Calculated properties

| compound | space group | method | volume [Å³/atom] | measured |
|---|---|---|---|---|
| Ba3(PO4)2 | R-3m | r2SCAN meta-GGA | 15 | volume = 14.54 Å³/atom (diffraction) |